## monoclinic KLu2NbO6 (C2/m, #12)
r2SCAN results
density ρ: 7.156 g cm⁻³
average distance from each atom to its closest neighbor: 2.066 Å
unit cell dimension a: 12.13 Å
b-axis lattice constant: 5.489 Å
unit-cell parameter c: 8.372 Å
angle between the a and c axes of the conventional cell: 105.7 °

## rhombohedral Rb2LuGaCl6 (R-3, #148)
PBEsol results
density ρ: 3.439 g cm⁻³
average distance from each atom to its closest neighbor: 2.741 Å
unit cell dimension a: 7.691 Å
unit-cell parameter c: 17.77 Å
average distance from Cl to its 2 nearest neighbors: 2.734 Å

## SnSiGe3O9 (C2)
r2SCAN results
density ρ: 4.902 g cm⁻³
average distance from each atom to its closest neighbor: 1.778 Å
unit cell dimension a: 7.306 Å
b-axis lattice constant: 11.37 Å
unit-cell parameter c: 4.544 Å
angle between the a and c axes of the conventional cell: 114.1 °

## orthorhombic SiSSe (I212121, #24)
r2SCAN results
density ρ: 3.153 g cm⁻³
average distance from each atom to its closest neighbor: 2.192 Å
unit cell dimension a: 5.622 Å
b-axis lattice constant: 5.828 Å
unit-cell parameter c: 8.946 Å
mean distance d_avg of the 4 nearest atoms from the Si site: 2.214 Å
measured: SiSSe (phase not stated): density = 2.63 g/cm³ (orthorhombic, shock-synthesised)

## Cu2Sn (Fd-3m)
r2SCAN results
density ρ: 8.884 g cm⁻³
average distance from each atom to its closest neighbor: 2.678 Å
unit cell dimension a: 7.163 Å
mean distance d_avg of the 16 nearest atoms from the Sn site: 3.003 Å

## tetragonal Ta3TiRh4 (I4/mmm, #139)
r2SCAN results
density ρ: 13.49 g cm⁻³
average distance from each atom to its closest neighbor: 2.761 Å
unit cell dimension a: 5.743 Å
unit-cell parameter c: 7.481 Å
mean distance d_avg of the 12 nearest atoms from the Ti site: 2.798 Å

## diamond-cubic Ge (Fd-3m, #227)
r2SCAN results
density ρ: 5.279 g cm⁻³
average distance from each atom to its closest neighbor: 2.457 Å
unit cell dimension a: 5.675 Å
mean distance d_avg of the 4 nearest atoms from the Ge site: 2.457 Å
measured: density = 5.323 g/cm³ (diamond cubic, 293 K), a = 5.657 Å (diamond)

## monoclinic Sb2Sc2Se3STe2 (Cm, #8)
r2SCAN+D3(BJ) results
density ρ: 5.182 g cm⁻³
average distance from each atom to its closest neighbor: 2.677 Å
unit cell dimension a: 19.48 Å
b-axis lattice constant: 3.935 Å
unit-cell parameter c: 7.199 Å
angle between the a and c axes of the conventional cell: 95.37 °

## trigonal RbLiCdS2 (P3m1, #156)
r2SCAN results
density ρ: 3.621 g cm⁻³
average distance from each atom to its closest neighbor: 2.678 Å
unit cell dimension a: 4.222 Å
unit-cell parameter c: 7.989 Å
mean distance d_avg of the 18 nearest atoms from the Rb site: 3.818 Å

## tetragonal Sr2HfSe4 (I4/mmm, #139)
HSE06 results
density ρ: 5.421 g cm⁻³
average distance from each atom to its closest neighbor: 2.708 Å
unit cell dimension a: 5.112 Å
unit-cell parameter c: 15.70 Å
mean distance d_avg of the 9 nearest atoms from the Sr site: 3.452 Å

## orthorhombic Pb2HgZnTe4 (Pmm2, #25)
HSE06 results
density ρ: 6.261 g cm⁻³
average distance from each atom to its closest neighbor: 2.845 Å
unit cell dimension a: 4.695 Å
b-axis lattice constant: 9.386 Å
unit-cell parameter c: 7.166 Å
mean distance d_avg of the 4 nearest atoms from the Pb site: 3.141 Å

## rhombohedral AuSbF6 (R-3, #148)
PBEsol results
density ρ: 5.207 g cm⁻³
average distance from each atom to its closest neighbor: 1.987 Å
unit cell dimension a: 5.512 Å
unit-cell parameter c: 15.73 Å
mean distance d_avg of the 6 nearest atoms from the Au site: 2.449 Å

## cubic LuNi4Au (F-43m, #216)
r2SCAN results
density ρ: 12.56 g cm⁻³
average distance from each atom to its closest neighbor: 2.551 Å
unit cell dimension a: 6.845 Å
mean distance d_avg of the 16 nearest atoms from the Lu site: 2.870 Å
measured: a = 6.948 Å (MgSnCu4 type, X-ray powder diffraction)

## cubic Mg4P6Sb12S (I-43m, #217)
r2SCAN results
density ρ: 3.947 g cm⁻³
average distance from each atom to its closest neighbor: 2.521 Å
unit cell dimension a: 11.43 Å
mean distance d_avg of the 2 nearest atoms from the Sb site: 2.536 Å

## CdInSbSe (R3m)
HSE06 results
density ρ: 5.512 g cm⁻³
average distance from each atom to its closest neighbor: 2.710 Å
unit cell dimension a: 4.517 Å
unit-cell parameter c: 21.89 Å
mean distance d_avg of the 4 nearest atoms from the In site: 2.749 Å

## BaZn3Si (R3m)
r2SCAN results
density ρ: 5.213 g cm⁻³
average distance from each atom to its closest neighbor: 2.656 Å
unit cell dimension a: 6.619 Å
unit-cell parameter c: 9.105 Å
mean distance d_avg of the 4 nearest atoms from the Zn site: 2.557 Å

## triclinic Sb4SeS (P-1, #2)
r2SCAN+rVV10 results
density ρ: 5.192 g cm⁻³
average distance from each atom to its closest neighbor: 2.630 Å
unit cell dimension a: 6.054 Å
b-axis lattice constant: 7.656 Å
unit-cell parameter c: 9.089 Å
mean distance d_avg of the 3 nearest atoms from the Sb site: 2.761 Å

## Ta4As3P5 (P1)
r2SCAN results
density ρ: 9.118 g cm⁻³
average distance from each atom to its closest neighbor: 2.503 Å
unit cell dimension a: 4.823 Å
b-axis lattice constant: 6.677 Å
unit-cell parameter c: 6.902 Å
average distance from As to its 5 nearest neighbors: 2.636 Å

## Re2Al (I4/mmm)
r2SCAN results
density ρ: 15.58 g cm⁻³
average distance from each atom to its closest neighbor: 2.630 Å
unit cell dimension a: 2.983 Å
unit-cell parameter c: 9.569 Å
mean distance d_avg of the 13 nearest atoms from the Re site: 2.784 Å
measured: a = 2.98, c = 9.58 Å (powder)

## Nb2Pt (I4/mcm)
r2SCAN results
density ρ: 11.90 g cm⁻³
average distance from each atom to its closest neighbor: 2.702 Å
unit cell dimension a: 6.391 Å
unit-cell parameter c: 5.204 Å
mean distance d_avg of the 10 nearest atoms from the Pt site: 2.721 Å

## cubic RhTi3 (Pm-3m, #221)
r2SCAN results
density ρ: 6.421 g cm⁻³
average distance from each atom to its closest neighbor: 2.825 Å
unit cell dimension a: 3.995 Å
mean distance d_avg of the 12 nearest atoms from the Ti site: 2.825 Å

## orthorhombic Ca2Cl3F (Pmn21, #31)
r2SCAN results
density ρ: 2.667 g cm⁻³
average distance from each atom to its closest neighbor: 2.548 Å
unit cell dimension a: 3.906 Å
b-axis lattice constant: 7.002 Å
unit-cell parameter c: 9.357 Å
average distance from F to its 3 nearest neighbors: 2.297 Å

## TlIrS2 (R-3m)
r2SCAN results
density ρ: 9.293 g cm⁻³
average distance from each atom to its closest neighbor: 2.603 Å
unit cell dimension a: 3.681 Å
unit-cell parameter c: 21.04 Å
mean distance d_avg of the 6 nearest atoms from the Tl site: 3.186 Å

## ZnY2O4 (Cmcm)
r2SCAN results
density ρ: 5.503 g cm⁻³
average distance from each atom to its closest neighbor: 2.174 Å
unit cell dimension a: 3.226 Å
b-axis lattice constant: 10.66 Å
unit-cell parameter c: 10.78 Å
mean distance d_avg of the 2 nearest atoms from the Zn site: 2.026 Å

## orthorhombic ScBa2TaO6 (Amm2, #38)
r2SCAN results
density ρ: 7.040 g cm⁻³
average distance from each atom to its closest neighbor: 2.149 Å
unit cell dimension a: 8.306 Å
b-axis lattice constant: 5.817 Å
unit-cell parameter c: 5.825 Å
mean distance d_avg of the 3 nearest atoms from the Ba site: 2.799 Å

## tetragonal TiRu2Al3 (P4/mmm, #123)
r2SCAN results
density ρ: 6.413 g cm⁻³
average distance from each atom to its closest neighbor: 2.581 Å
unit cell dimension a: 3.019 Å
unit-cell parameter c: 9.405 Å
mean distance d_avg of the 8 nearest atoms from the Ru site: 2.562 Å

## Ga2AlAs3 (Cmc21)
r2SCAN results
density ρ: 4.748 g cm⁻³
average distance from each atom to its closest neighbor: 2.453 Å
unit cell dimension a: 11.99 Å
b-axis lattice constant: 6.923 Å
unit-cell parameter c: 6.590 Å
mean distance d_avg of the 4 nearest atoms from the As site: 2.456 Å

## PtPbSe (Pca21)
r2SCAN results
density ρ: 12.01 g cm⁻³
average distance from each atom to its closest neighbor: 2.631 Å
unit cell dimension a: 6.445 Å
b-axis lattice constant: 6.406 Å
unit-cell parameter c: 6.446 Å
mean distance d_avg of the 4 nearest atoms from the Pb site: 2.762 Å

## tetragonal Zr2Co2BiSb (P-4m2, #115), 2 + 2 superlattice
r2SCAN results
density ρ: 9.123 g cm⁻³
average distance from each atom to its closest neighbor: 2.640 Å
unit cell dimension a: 4.330 Å
unit-cell parameter c: 12.25 Å
average distance from Bi to its 4 nearest neighbors: 2.671 Å
average distance from Sb to its 4 nearest neighbors: 2.634 Å

## Mg4SnGe (P4/mmm)
PBEsol results
density ρ: 3.408 g cm⁻³
average distance from each atom to its closest neighbor: 2.811 Å
average distance from Ge to its 8 nearest neighbors: 2.798 Å
average distance from Sn to its 8 nearest neighbors: 2.877 Å

## cubic TiMnNiAl (F-43m, #216)
r2SCAN results
density ρ: 6.297 g cm⁻³
average distance from each atom to its closest neighbor: 2.527 Å
unit cell dimension a: 5.836 Å
mean distance d_avg of the 8 nearest atoms from the Mn site: 2.527 Å

## trigonal Ge2S3Te (P3m1, #156)
rVV10 results
density ρ: 4.485 g cm⁻³
average distance from each atom to its closest neighbor: 2.578 Å
unit cell dimension a: 3.517 Å
unit-cell parameter c: 12.76 Å
mean distance d_avg of the 6 nearest atoms from the Ge site: 2.642 Å